r²SCANh gives a (11-20) slab of CHgOSn in R3m (10.9 Å thick) a computed energy gap of 1.04 eV.
r²SCAN+D3(BJ) gives a sheet of ThTe3 in P21/m (1 layer) a computed energy gap of 1.08 eV.
DFT (LDA) gives the (110) surface of TiMoSi4 in F222 (6.1 Å film) a computed energy gap of 0.00 eV.
DFT-PBEsol gives a 2D sheet of SeTeZr in P3m1 (layer number N = 1) a computed energy gap of 0.00 eV.
DFT (LDA) predicts that GeLi<sub>2</sub>O<sub>6</sub>W in R-3 has a computed energy gap of 2.55 eV.
HSE06+D3(BJ) gives the (110) surface of rock-salt SrTe in Fm-3m (4.8 Å film) a computed energy gap of 2.96 eV. Experiment gives bulk SrTe (Fm-3m) a smallest direct gap of 3.6 eV (optical spectroscopy).
DFT-PBEsol predicts that ordered Sn<sub>0.5</sub>Ge<sub>0.5</sub>Se in P2<sub>1</sub>/m has a computed energy gap of 0.49 eV.
HSE03 predicts that a (0 1 0) slab of thenardite (Na<sub>2</sub>O<sub>4</sub>S) in Fddd (4.9 Å thick) has a computed energy gap of 5.83 eV.
WC gives Fe2STe in P21/m (remark: doubtful) a computed energy gap of 0.00 eV.
DFT-r2SCAN predicts that a (1 0 0) slab of AlIn<sub>2</sub>P<sub>2</sub>Sb in Imm2 (10.5 Å thick) has a computed energy gap of 1.03 eV.
DFT-PBE gives the (100) surface of LiAgF2 in Pmn21 (9.4 Å film) a computed energy gap of 1.19 eV.
DFT-PBE predicts that a (0 1 0) slab of ordered Ga<sub>0.75</sub>Al<sub>0.25</sub>As in Cm (5.9 Å thick) has a computed energy gap of 0.91 eV. When Ga0.75Al0.25As (alloy, F-43m) is measured, the band gap is 1.81 eV (film, 300 K, direct, reflectivity).
r²SCAN+rVV10 gives a 2D sheet of Sb<sub>2</sub>Te<sub>3</sub> in R-3m (2-layer stack) a computed energy gap of 0.49 eV. In experiments on bulk Sb2Te3 (tetradymite, R-3m), the band gap is 0.3 eV (298 K).
DFT-PBEsol gives a thin (11-20)-oriented layer of B<sub>2</sub>Y (t ≈ 10 Å, outermost Y atoms replaced with Hf) a computed energy gap of 0.00 eV.
PBEsol0 gives a (0 1 0) slab of orthorhombic InS in Pnnm (21.4 Å thick) a computed energy gap of 0.00 eV. As measured, bulk InS (β, orthorhombic, Pnnm) has a band gap of 2.07 eV (indirect).
PW91 predicts that a (1 0 0) slab of D022 Al<sub>3</sub>V (9.4 Å thick) has a computed energy gap of 0.00 eV.